Simulation summary

orthorhombic BaGeO3, Ag in an interstitial position (Ag_i) | r2SCAN, against HSE06's band edges | defect's donor level, below the conduction-band bottom: 1.07 eV | defect's acceptor level, above the valence-band top: 4.42 eV | defect's deepest level, from the nearer band edge: 1.07 eV
CaCuAs2 (space group Pnma) | r²SCAN | shear modulus: 28 GPa | Young's modulus: 73 GPa
Cd3SeS2 (space group Fdd2), neutral Cd vacancy (V_Cd), Cd-rich conditions | r2SCAN+rVV10 | formation energy: 3.90 eV
BaSrHf2O6 (space group Fm-3m) | r²SCAN | shear modulus: 108 GPa | Young's modulus: 269 GPa
TlAgS (space group Pnma) | r2SCAN+rVV10 | bulk modulus: 49 GPa
La2AuP2O (space group C2/m) | r²SCAN | formation energy: -1.96 eV per atom
SrNiGe2 (110) surface (space group Cmcm) | r²SCAN (remark: on (110), C next to Sr, H to Ge and Sr) | barrier to splitting adsorbed CH4 in r2SCAN: 1.23 eV | barrier to splitting gaseous CH4 in r2SCAN: 1.062 eV | energy of CH4's fragments side by side in r2SCAN: 0.80 eV | transition-state energy for splitting CH4 in r2SCAN: 1.06 eV
MgGa(HAsO4)(AsO4)·2H2O (space group P21) | r2SCAN+rVV10 | net magnetic moment: 0.00 μB per atom
Li5Nb6O18 (space group P1) | HSE | calculated band gap: 4.40 eV
BaBi2O6 (space group P-31m), Br in an interstitial position (Br_i) | the study of a defect (r2SCAN, against HSE06's band edges) | defect's formation energy in mid-gap, under the growth that favours it: 1.20 eV | interstitial's formation energy in mid-gap, from its element: 0.12 eV
ZrPdSi (space group Pnma) | r²SCAN | formation energy: -1.04 eV per atom
Ca5Pt3 (space group I4/mcm), (101) surface | r2SCAN+rVV10 | surface energy: 0.88 J/m²
AgMg2AlS4 (space group I-42m) | HSE | calculated band gap: 3.58 eV
monoclinic Li2ZrO3 | r²SCAN | formation energy: -2.97 eV per atom [experiment: formation enthalpy -1762.3 kJ/mol (298 K)]
PrB2O4Cl (space group P-1) | a search for surface states (r2SCAN) (remark: 4f levels left out) | calculated reach of empty surface states into the gap: 0.12 eV | calculated reach of filled surface states into the gap: 0.04 eV | calculated part of the gap that surface states fill: 0.16 eV
Sr16Ge7O28(PO4) (space group P1) | r2SCANh | formation energy: -2.75 eV per atom
ZnInAsSe (space group Pmn21) | r²SCAN | formation energy: -0.59 eV per atom
Ba3LaMn2O8 (space group Amm2) | r²SCAN (remark: the magnetic order is undecided) | largest atomic moment: 2.99 μB | magnetisation: 0.40 T | size of the spin polarisation at Fermi level: 100 % | lead of parallel spins over the best other order: 1 meV per magnetic atom
Sr2Pd2Sb (space group C2/c) | r2SCAN+rVV10 | bulk modulus: 64 GPa
Ga3AsTe2Se (space group Cm), Fe incorporated on the Ga sublattice (Fe_Ga) | the study of a defect (r2SCAN+rVV10, against HSE06's band edges) | defect's formation energy in mid-gap, under the growth that favours it: 0.70 eV
Sc3Ni4Ge4 (space group Immm) | r²SCAN | mean energy of a set of vacancies: 1.67 eV
tetragonal LaVO4 | DD-r2SCANH with spin-orbit coupling | calculated band gap: 5.67 eV [experiment: LaVO4 (monoclinic monazite, P21/c): band gap 3.5 eV (powder)]
BaPtGa (space group P2_13) | r²SCAN | volume: 27.1 Å³ per atom
V3Zn3N (space group Fd-3m) | HSE | calculated band gap: 0.00 eV
o-TbMnO3 | r²SCAN | formation energy: -3.05 eV per atom
Heusler Co2FeGe (space group Fm-3m) | r²SCAN | elongation of the equilibrium shape: 1 | flatness of the equilibrium shape: 1 | mean surface energy of the equilibrium shape: 2.041 J/m² | formation energy of a 5 nm particle: -0.015 eV per atom | sphericity of the equilibrium shape: 0.93
NdCoSi2 (001) surface (space group Cmcm), without spin polarization | r²SCAN | surface energy: 1.51 J/m²
Zr2S3 (space group Fddd) | r²SCAN | elongation of the equilibrium shape: 1.08 | flatness of the equilibrium shape: 1 | share of the equilibrium shape on its main form of face: 51 % | mean surface energy of the equilibrium shape: 0.609 J/m² | formation energy of a 5 nm particle: -1.756 eV per atom | sphericity of the equilibrium shape: 0.87
YAg16In15Se16S16 (space group C2) | HSEsol | formation energy: -0.58 eV per atom
AuCu3-type YTl3 | the RPA on formation and cohesion (on r2SCAN's orbitals) | formation energy by the RPA: -0.27 eV per atom | cohesive energy by the RPA: 3.00 eV per atom
Nd2ScSi2 (221) surface (space group P4/mbm) | r²SCAN | work function: 3.20 eV
CaCd2Se2S (space group Cmc21), (110) surface | r2SCAN+rVV10 | surface energy: 0.49 J/m²